When a H interstitial (H<sub>i</sub>) in Nb<sub>2</sub>WMo (Immm) is calculated with revTPSS, the change in total cell magnetisation on addition of one hydrogen atom is 0.00 μB.
When a (111)-oriented surface of Ti<sub>5</sub>VRh<sub>6</sub> (P4/mmm) is calculated with r2SCAN, the E<sub>vac</sub> − E<sub>F</sub> is 3.76 eV.
When LaSeS<sub>5</sub> (P1) is calculated with r2SCAN+rVV10, the heat of formation is -0.72 eV per atom.
We ran r2SCAN on the (011) surface of Mn13Fe3 (Amm2) and found that its surface energy is 1.67 J/m2.
When 6H-CaAlSi is calculated with PBEsol, the mass density is 2.44 g/cc, the energy relative to the most stable decomposition products is 5 meV atom⁻¹ and the density of states at the Fermi energy is 0.34 per eV per atom.
We ran r2SCAN on a (110)-oriented surface of Sc<sub>4</sub>HfN<sub>5</sub> (I4/mmm) and found that its r2SCAN molecular adsorption energy of H<sub>2</sub> is -0.14 eV.
We ran r2SCAN on La<sub>2</sub>Pd<sub>5</sub>Cu<sub>5</sub> (Pmmm) and found that its volume per atom is 16.9 Å³ per atom.
When Cs<sub>2</sub>KSb<sub>2</sub>Cl<sub>9</sub> (P-3m1) is calculated with r2SCAN+rVV10, the bulk elastic modulus is 16 GPa.
We ran r2SCAN on CuGa<sub>5</sub>S<sub>8</sub> (F-43m) and found that its high-frequency dielectric constant ε<sub>∞</sub> (r2SCAN) is 8.22.
When Ag4Zn3Al2 (P-1) is calculated with r2SCAN, the shear modulus μ is 44 GPa and the Young's modulus (Y) is 116 GPa.
When a (001)-oriented surface of layered perovskite BaLa<sub>2</sub>In<sub>2</sub>O<sub>7</sub> is calculated with r2SCAN, the surface energy is 0.97 J/m2.
We ran r2SCAN on 4H-BaMnO3 (P63/mmc) and found that its volume per atom is 12.7 Å³ per atom. Measurements on BaMnO3 (R-3m) find a volume of 12.93 Å³/atom (diffraction).
We ran r2SCAN on ZnNiF6 (R-3) and found that its mass density is 4.46 g/cc, its energy relative to the most stable decomposition products is -95 meV atom⁻¹ and its cohesive energy is 3.44 eV per atom.
We ran r2SCAN on a dilute Pd solute in Nb2C (P-3m1) and found that its E<sub>sol</sub>(Pd) is 1.70 eV, its solution energy of Pd at the solubility limit is 2.23 eV and its volume change per Pd solute atom is -2.7 Å^3.
When Pb<sub>2</sub>HfTiO<sub>6</sub> (I4mm) is calculated with r2SCAN, the heat of formation is -2.64 eV per atom.
When a (111)-oriented surface of β-mercury peroxide is calculated with r2SCAN (remark: may be polar), the surface energy is 0.50 J/m2.